Computed values

Task: estimate the DFT (PBE) result for a F substitutional on O (F(O)) (site 4 of 4) in ordered Hf₀.₅Zr₀.₅O₂ (#7) (12.5% F).
Answer: lattice parameter b 5.219 Å, lattice constant c 5.367 Å, average bond length at the dopant site (3 nearest neighbors) 2.239 Å and relative change in volume per atom 1.538 %

Q: What does rev-vdW-DF2 give for a Sb substitutional on Sn (Sb(Sn)) (3-fold site) in Sn₂SiS₄ (#14) (1 in 8)?
A: The lattice parameter b is 8.249 Å, the lattice constant c is 11.22 Å and the average bond length at the dopant site (3 nearest neighbors) is 2.699 Å.

Task: estimate the DFT (PBE) result for ordered Ge₀.₅Si₁.₅C₃ (#8) (remark: doubtful).
Answer: lattice parameter b 2.708 Å

Q: What does DFT-LDA give for Re substituting for Nb in KNbO3 (Pm) (under +2.25% of biaxial strain in the (001) plane, 1 in 6)?
A: The lattice parameter b is 4.036 Å, the lattice constant c is 4.036 Å and the relative change in volume per atom is -0.270 %.

Q: What does DFT (PBE) give for a Cl substitutional on O (Cl(O)) (next to 2 Si) in hafnium(IV) silicate (#65) (12.5% Cl) (remark: doubtful)?
A: The lattice parameter b is 7.635 Å and the average bond length at the dopant site (2 nearest neighbors) is 2.442 Å.

Q: What does rVV10 give for InGa₂N₃ (#42)?
A: The lattice parameter b is 10.37 Å, the lattice constant c is 5.702 Å, the density is 5.502 g/cm³, the mean nearest-neighbour distance is 1.910 Å and the mean nearest-neighbour (NN) distance of indium for a coordination number of 3 is 2.099 Å.

Task: estimate the DFT (PBEsol) result for a Cd substitutional on Li (Cd(Li)) (4-fold site) in LiH₂N (#5) (1 in 8) (remark: doubtful).
Answer: lattice parameter b 10.19 Å

Task: estimate the DFT (PBE) result for KCrF3 (C2/m).
Answer: lattice parameter b 8.811 Å, lattice constant c 5.890 Å, density 3.227 g/cm³, mean nearest-neighbour distance 2.151 Å, β angle of the conventional unit cell 132.4 ° and mean nearest-neighbour (NN) distance of chromium for a coordination number of 4 2.001 Å
When it is measured, a = 5.807, b = 5.814, c = 8.587 Å (monoclinic perovskite (I112/m), 10 K, I112/m setting, neutron powder diffraction, on the paper's own axes).